DFT results

| Crystal | Symmetry | measured | Functional | Remark | Formation enthalpy [eV per atom] |
|---|---|---|---|---|---|
| HHgCl3 | P-1 | - | r²SCAN+D4 | - | -0.73 |
| orthorhombic Cd₂SnTe₅Zn₂ | Imm2, orthorhombic | - | MACE-MPA-0 (machine-learned potential) | - | -0.37 |
| Hf3Ti2In | Cmmm | - | GGA-PBEsol | - | -0.08 |
| Y4O | Pm-3m | - | GGA-PBEsol | - | -1.14 |
| wadsleyite (Mg₂O₄Si) | Imma, orthorhombic | formation enthalpy -2139 kJ/mol (wadsleyite, 298 K) | HSE | - | -2.89 |
| tetragonal AgFeI₄ | I-4, tetragonal | - | GGA-PBEsol | not the ground state | -0.35 |
| rhombohedral Ga₂InSe₂ | R3m, rhombohedral | - | PET-OMat-S (machine-learned potential) | - | -0.34 |
| AlB2N2P | I-4m2 | - | vdW-DF2 | - | -0.66 |
| cubic Cr₇V | Pm-3, cubic | - | GGA-PBEsol | - | 0.08 |
| rhombohedral HfS₆Sn₂ | R-3, rhombohedral | - | DFT-LDA | doubtful: it includes the strain energy of another functional's geometry | -0.82 |
| NiW3B4 | Cm | - | HSE | - | -0.28 |
| tetragonal ordered LiMg₀.₅Cd₀.₅As | P-4m2, tetragonal | - | GGA-PBEsol | - | -0.60 |
| orthorhombic GaRuZn | Cmcm, orthorhombic | - | r²SCAN-L | - | -0.15 |
| trigonal AsBaBeH | P3m1, trigonal | - | r²SCAN | - | -0.83 |
| tetragonal AgTi₂Zr | P4/mmm, tetragonal | - | r²SCAN+rVV10 | - | 0.04 |
| GaAl2P2N | Imm2 | - | LAK | - | -0.62 |
| cubic Au₃Te₄V | P-43m, cubic | - | GGA-PBEsol | doubtful: two programs disagree under PBEsol | -0.13 |
| orthorhombic Al₃Pt₅ | Cmmm, orthorhombic | Al3Pt5 (Pbam): formation enthalpy -704 kJ/mol (quoted from the de Boer and Pretorius compilations) | rMS-RPBEl | doubtful: it includes the strain energy of another functional's geometry | -0.98 |
| rhombohedral BiI₆In₂Rb | R3, rhombohedral | - | MACE-MPA-0 (machine-learned potential) | - | -0.82 |
| tetragonal Al₃CuPd₄ | P4/mmm, tetragonal | - | r²SCAN | - | -0.76 |
| Rh6SnSb | Fm-3m | - | GGA-PBEsol | - | -0.25 |
| orthorhombic Na₂Te₄TiTl₂ | C222, orthorhombic | - | DFT-LDA | doubtful: it includes the strain energy of another functional's geometry | -0.46 |
| trigonal MoN₂Ta | P321, trigonal | - | r²SCAN+SOC | - | -0.83 |
| tetragonal ordered Al₃Mo₀.₅W₀.₅Co₂ | I4/mmm, tetragonal | - | AM05 | doubtful: it includes the strain energy of another functional's geometry | -0.39 |
| tetragonal ordered In₀.₅Al₀.₅Te | I4/mcm, tetragonal | - | PET-OMat-S (machine-learned potential) | - | -0.40 |
| tetragonal CuIn₃Sr | I4mm, tetragonal | - | MS-PBEl | doubtful: it includes the strain energy of another functional's geometry | -0.34 |
| cubic In₂Pd | Fm-3m, cubic | - | MACE-MPA-0 (machine-learned potential) | - | -0.40 |
| Na2PbSnCl6 | R3 | - | r²SCAN | - | -1.58 |
| tetragonal Nb₂Ru | P4/mmm, tetragonal | - | optB86b-vdW | - | -0.18 |
| orthorhombic Ge₂Rh | Pnnm, orthorhombic | - | GGA-PBEsol | - | -0.35 |
| monoclinic La₂O₆SrTi | C2/m, monoclinic | - | HSE | - | -3.34 |
| orthorhombic RuSi₂Zr₂ | Immm, orthorhombic | - | BEEF-vdW | - | -0.90 |